Relaxed structures from a DFT study of Ca on Y's site in Y3Al5O12 (Ia-3d)

They can include metastable forms and reference structures, such as a clean host or a free molecule. Learned potentials proposed many of the starting structures, and made any amorphous part.

A periodic cell (Al20CaO48Y11, net moment 1 μB), relaxed in DD-RSH-CAM with forces of up to 0.24 eV/Å left:
80
Lattice="6.0052 6.0052 -6.0052 6.0052 6.0052 6.0052 6.0052 -6.0052 -6.0052" pbc="T T T"
O 11.646 0.599 -10.218
Al 10.44 0.049 -9.133
O 13.234 2.477 -8.655
O 9.348 1.212 -8.449
Al 12.023 3.003 -7.509
O 8.422 3.355 -7.222
O 7.811 -0.358 -6.599
O 6.596 -4.212 -6.366
O 11.446 1.787 -6.362
O 12.601 4.212 -6.362
Al 9.023 -1.497 -6.019
Y 9.009 1.51 -6.001
Al 9.015 4.502 -6.022
Y 15.003 4.493 -6.025
Al 6.029 5.996 -6.003
Al 12.013 5.989 -5.997
O 6.599 1.789 -5.651
O 10.245 -0.355 -5.455
O 7.81 5.646 -5.482
O 13.807 6.361 -5.413
O 8.434 -2.631 -4.817
O 14.421 2.631 -4.8
O 9.602 3.371 -4.803
Y 6.024 -3.003 -4.498
Al 6.015 2.995 -4.504
Y 12.004 3.017 -4.497
O 6.37 -0.586 -4.215
O 12.374 0.595 -4.172
O 11.649 5.403 -4.207
O 8.658 1.2 -3.609
O 15.359 4.793 -3.625
O 9.422 7.238 -3.628
O 4.801 2.398 -3.371
O 13.207 8.426 -3.371
O 7.213 3.55 -3.35
Ca 7.577 6.018 -3.069
Y 4.507 -0.015 -3.011
Al 7.517 -0.006 -3.016
Y 10.505 0.013 -2.96
Al 9.011 3.018 -3.009
Al 10.498 6.002 -3.002
Y 13.484 6.002 -2.999
O 4.791 -2.424 -2.638
O 10.806 2.405 -2.636
O 13.227 3.587 -2.634
O 8.659 -1.198 -2.409
O 2.65 1.211 -2.402
O 9.413 4.77 -2.388
O 6.382 0.58 -1.798
O 5.472 5.372 -1.769
O 11.65 6.59 -1.796
Y 6.062 2.891 -1.511
Al 12.012 3.001 -1.496
Y 12.006 9.006 -1.504
O 8.421 2.615 -1.212
O 3.633 3.391 -1.229
O 9.595 8.632 -1.211
O 4.231 -0.373 -0.597
O 10.222 0.356 -0.577
O 7.76 6.35 -0.546
O 11.436 4.212 -0.358
Y 3.018 1.491 0.012
Al 9.01 1.494 0.005
Y 9.018 4.501 -0.043
Al 12.011 6.003 -0.004
Al 8.993 7.493 -0.007
Al 6.044 6.033 0.108
O 6.575 4.207 0.336
O 5.433 1.777 0.364
O 11.424 10.212 0.37
O 10.211 6.36 0.576
O 9.594 2.64 1.205
Al 5.994 3.008 1.496
O 8.641 4.802 2.422
O 4.797 3.614 2.637
Al 3.006 2.995 2.993
Al 8.995 3.012 2.992
Al 7.513 6.005 3.033
Al 9.016 8.998 2.993
O 6.363 5.407 4.217

A periodic cell (Al20CaO48Y11, charge +3, net moment 2 μB), relaxed in DD-RSH-CAM with forces of up to 0.15 eV/Å left:
80
Lattice="6.0052 6.0052 -6.0052 6.0052 6.0052 6.0052 6.0052 -6.0052 -6.0052" pbc="T T T"
O 11.671 0.52 -10.275
Al 8.987 -2.969 -8.965
Al 10.547 -0.072 -9.038
Al 9.075 2.95 -9.046
O 13.222 2.587 -8.632
O 9.429 1.185 -8.454
Al 11.984 3.045 -7.48
O 8.517 3.338 -7.25
O 7.833 -0.389 -6.662
O 11.477 1.764 -6.39
O 6.61 -4.124 -6.342
O 12.559 4.229 -6.329
Al 6.107 -0.017 -6.098
Y 9.072 1.449 -6.054
Al 9.035 -1.496 -6.048
Al 9.144 4.393 -6.013
Y 14.871 4.525 -6.037
Al 12.015 6.029 -5.977
O 6.715 1.735 -5.697
O 7.635 5.418 -5.678
O 10.218 -0.387 -5.378
O 13.795 6.396 -5.397
Al 5.25 2.268 -4.927
O 8.409 -2.593 -4.844
O 9.701 3.269 -4.81
O 14.363 2.661 -4.74
Y 6.016 -2.898 -4.49
Y 12.033 2.977 -4.48
O 6.338 -0.553 -4.231
O 12.351 0.565 -4.163
O 11.63 5.447 -4.217
O 9.328 7.248 -3.734
O 8.636 1.212 -3.578
O 15.374 4.766 -3.61
O 13.286 8.413 -3.413
O 4.839 2.383 -3.279
Al 8.995 -2.931 -3.149
Al 10.508 6.144 -3.083
Y 10.517 -0.063 -2.994
Al 7.492 -0.001 -3.008
Al 9.184 2.802 -2.982
O 8.27 4.369 -3.047
Y 13.537 6.004 -3.031
Y 4.505 -0.047 -2.865
Ca 7.419 6.365 -2.724
O 4.793 -2.387 -2.632
O 10.86 2.387 -2.582
O 13.222 3.636 -2.62
O 8.66 -1.197 -2.452
O 2.648 1.22 -2.386
O 9.413 4.873 -2.301
O 6.387 0.569 -1.764
O 5.606 5.332 -1.762
O 11.619 6.644 -1.82
Y 5.998 3.025 -1.481
Al 12.032 3.088 -1.481
Y 12.284 9.076 -1.524
O 9.129 8.506 -1.326
O 8.444 2.63 -1.22
O 3.614 3.347 -1.206
O 10.202 0.346 -0.594
O 4.194 -0.353 -0.55
O 11.373 4.297 -0.369
O 7.763 6.282 -0.431
Al 11.913 0.249 -0.036
Y 3.025 1.543 -0.026
Al 9.008 1.497 0.015
Al 5.974 5.948 0.035
Y 8.95 4.46 0.062
Al 8.821 7.482 0.119
O 10.864 9.61 0.06
O 5.397 1.81 0.342
O 6.589 4.176 0.392
O 10.319 6.744 0.649
O 9.648 2.64 1.192
Al 6.006 2.97 1.517
O 8.665 4.827 2.385
O 4.822 3.547 2.718
Al 7.526 6.028 3.016
O 6.424 5.447 4.313

A periodic cell (Al20CaO48Y11, charge +2, net moment 1 μB), relaxed in DD-RSH-CAM with forces of up to 0.17 eV/Å left:
80
Lattice="6.0052 6.0052 -6.0052 6.0052 6.0052 6.0052 6.0052 -6.0052 -6.0052" pbc="T T T"
O 11.578 0.572 -10.27
Al 10.529 0.019 -8.98
O 13.255 2.485 -8.667
O 9.362 1.212 -8.398
Al 12.042 2.968 -7.502
O 8.414 3.343 -7.219
O 7.769 -0.373 -6.631
O 6.579 -4.245 -6.401
O 11.474 1.746 -6.355
O 12.583 4.215 -6.37
Al 8.95 -1.527 -6.08
Al 6.034 -0.069 -5.992
Y 8.949 1.491 -5.975
Al 9.001 4.48 -6.004
Y 14.901 4.58 -5.998
Al 11.983 6.022 -5.982
Al 11.748 -0.07 -5.949
O 6.598 1.781 -5.678
O 7.757 5.593 -5.505
O 10.103 -0.407 -5.379
O 13.788 6.371 -5.409
O 8.378 -2.666 -4.901
O 9.569 3.351 -4.786
O 14.326 2.773 -4.689
Al 6.064 3.041 -4.584
Y 5.995 -3.089 -4.502
Y 11.965 3.03 -4.494
O 12.384 0.533 -4.283
O 6.414 -0.652 -4.19
O 11.619 5.426 -4.201
O 4.662 2.357 -3.73
O 8.643 1.186 -3.569
O 9.394 7.251 -3.649
O 15.364 4.823 -3.531
O 7.172 3.524 -3.366
O 13.23 8.407 -3.414
Al 8.954 -2.995 -3.224
Ca 7.501 5.967 -3.172
Al 7.52 -0.034 -2.985
Y 10.501 0.004 -2.96
Al 8.985 3.001 -2.983
Al 10.462 6.015 -2.981
Y 13.474 6.024 -2.982
Al 15.022 8.962 -3.014
Y 4.548 -0.209 -2.891
Al 14.894 3.105 -2.926
O 4.791 -2.472 -2.618
O 10.776 2.394 -2.643
O 13.163 3.627 -2.582
O 2.675 1.194 -2.508
O 8.679 -1.276 -2.388
O 9.342 4.8 -2.334
O 6.364 0.59 -1.796
O 11.6 6.602 -1.756
O 5.669 5.449 -1.728
Y 12.172 9.043 -1.554
Y 6.027 3.026 -1.508
Al 11.963 2.981 -1.491
O 3.616 3.343 -1.254
O 8.388 2.638 -1.192
O 9.495 8.296 -0.953
O 8.658 7.302 -0.846
O 4.207 -0.387 -0.579
O 10.176 0.352 -0.623
O 11.399 4.174 -0.335
Al 11.98 -0.005 -0.025
Y 2.972 1.451 -0.034
Al 8.993 1.497 -0.003
Y 9.086 4.441 0.011
O 5.421 1.818 0.329
O 6.589 4.259 0.341
O 11.337 10.155 0.257
O 10.271 6.196 0.749
Al 9.63 7.756 0.914
O 9.607 2.632 1.19
Al 5.99 3.004 1.49
O 8.635 4.74 2.416
O 4.776 3.543 2.68
Al 7.512 5.98 2.964
O 6.364 5.407 4.174

A periodic cell (Al20CaO48Y11, charge +3, net moment 2 μB), relaxed in HSE06 with forces of up to 0.13 eV/Å left:
80
Lattice="6.0052 6.0052 -6.0052 6.0052 6.0052 6.0052 6.0052 -6.0052 -6.0052" pbc="T T T"
O 11.666 0.562 -10.26
Al 8.991 -2.966 -8.967
Al 10.545 -0.069 -9.032
Al 9.071 2.952 -9.044
O 13.227 2.583 -8.618
O 9.425 1.184 -8.436
Al 11.975 3.043 -7.472
O 8.501 3.33 -7.25
O 7.822 -0.389 -6.673
O 11.466 1.753 -6.388
O 6.625 -4.126 -6.344
O 12.564 4.233 -6.329
Al 6.097 -0.022 -6.089
Y 9.078 1.445 -6.054
Al 9.032 -1.494 -6.041
Al 9.1 4.408 -6.001
Y 14.865 4.527 -6.042
Al 12.003 6.031 -5.975
O 6.73 1.743 -5.684
O 7.606 5.425 -5.673
O 10.226 -0.394 -5.36
O 13.789 6.402 -5.393
Al 5.263 2.273 -4.914
O 8.393 -2.591 -4.834
O 9.709 3.273 -4.81
O 14.36 2.659 -4.739
Y 6.017 -2.907 -4.486
Y 12.036 2.979 -4.485
O 6.334 -0.566 -4.233
O 12.353 0.569 -4.161
O 11.627 5.428 -4.213
O 9.324 7.252 -3.733
O 8.638 1.209 -3.602
O 15.375 4.771 -3.631
O 13.286 8.39 -3.417
O 4.846 2.391 -3.267
Al 9.001 -2.932 -3.131
O 8.226 4.364 -3.083
Al 10.503 6.141 -3.083
Y 10.514 -0.057 -2.992
Al 7.492 -0.002 -3.014
Al 9.18 2.804 -2.995
Y 13.533 6.003 -3.035
Y 4.506 -0.053 -2.866
Ca 7.412 6.364 -2.737
O 4.792 -2.38 -2.633
O 10.862 2.362 -2.586
O 13.22 3.648 -2.621
O 8.66 -1.19 -2.434
O 2.653 1.222 -2.384
O 9.391 4.855 -2.322
O 6.387 0.581 -1.766
O 5.607 5.317 -1.761
O 11.607 6.665 -1.809
Y 6.02 3.024 -1.483
Al 12.028 3.083 -1.481
Y 12.276 9.049 -1.532
O 9.2 8.536 -1.314
O 8.435 2.627 -1.236
O 3.616 3.35 -1.206
O 4.184 -0.354 -0.554
O 10.211 0.336 -0.597
O 7.773 6.285 -0.452
O 11.347 4.296 -0.377
Al 11.93 0.24 -0.018
Y 3.008 1.539 -0.026
Al 9.012 1.499 0.011
Al 5.981 5.946 0.031
Y 8.959 4.461 0.058
Al 8.835 7.499 0.09
O 10.871 9.633 0.071
O 5.383 1.81 0.343
O 6.613 4.178 0.394
O 10.323 6.73 0.665
O 9.663 2.638 1.193
Al 6.008 2.971 1.514
O 8.671 4.813 2.375
O 4.83 3.57 2.716
Al 7.54 6.024 3.005
O 6.456 5.427 4.327
